{"compound": "AuNiPdSn", "space_group": "P3m1", "method": "DFT (PBE)", "N(E) within ~0.2 eV of EF [states/eV per atom]": 0.486}
{"compound": "tetragonal perovskite SrRuO3", "space_group": "I4/mcm", "system": "+1% uniaxial strain parallel to [110]", "method": "PW91", "N(E) within ~0.2 eV of EF [states/eV per atom]": 0.425, "spin polarisation near the Fermi level [%]": -39.59, "max. atomic spin moment ms [μB]": 1.296, "expt.": "unstrained SrRuO3 (Pnma): ordered moment 1.4 μB (for Ru, neutron powder diffraction)"}
{"compound": "AlBSb2", "space_group": "Amm2", "method": "DFT (LDA)", "mean atomic volume [Å³/atom]": 21.7}
{"compound": "TaTi2VSi4", "space_group": "Pmm2", "method": "optB88-vdW", "computed energy gap [eV]": 0.00}
{"compound": "Ge6C5", "space_group": "C2/m", "method": "DFT (PBEsol)", "computed energy gap [eV]": 0.00}
{"compound": "KLiNb2Se4", "space_group": "P-3m1", "system": "ε = +3% along [11-20], all other strain components zero", "method": "DFT (PBEsol)", "average nearest-neighbour interatomic distance [Å]": 2.692, "min. K–1NN distance [Å]": 3.200, "distance from K to its farthest first-shell neighbor [Å]": 3.628}
{"compound": "Cd3ZnS2Se2", "space_group": "Pm", "method": "Stillinger-Weber (force field)", "mean atomic volume [Å³/atom]": 24.9}
{"compound": "V9Ga10Al2", "space_group": "C2/m", "method": "DFT (PBE)", "max. atomic spin moment ms [μB]": 0.000}
{"compound": "VRuO3", "space_group": "R3c", "method": "SevenNet-l3i5 (machine-learned potential)", "remark": "doubtful: it relaxed to a cell whose proportions differ from the given one's by over 8%", "elastic constant C11 [GPa]": 106.7, "elastic constant C12 [GPa]": 297.2, "elastic constant C13 [GPa]": 221.3, "elastic constant C33 [GPa]": 336.5, "elastic constant C44 [GPa]": 28.31}
{"compound": "MgCu2-type BaPt2", "method": "MACE-MPA-0 (machine-learned potential)", "arithmetic mean of the Voigt and Reuss shear moduli [GPa]": 36.42, "polycrystalline Young's modulus (Hill) [GPa]": 96.83, "elastic constant C11 [GPa]": 131.8, "elastic constant C12 [GPa]": 76.01, "elastic constant C44 [GPa]": 43.53, "Hill-averaged Poisson ratio": 0.329}
{"compound": "ZrSnS2Se2", "space_group": "C2", "method": "GW (G₀W₀@PBE)", "computed energy gap [eV]": 2.15}
{"compound": "K4CrPtF12", "space_group": "R-3m", "system": "under biaxial strain of +0.5% in the (0001) plane", "method": "DFT (r2SCAN)", "mean atomic volume [Å³/atom]": 15.4}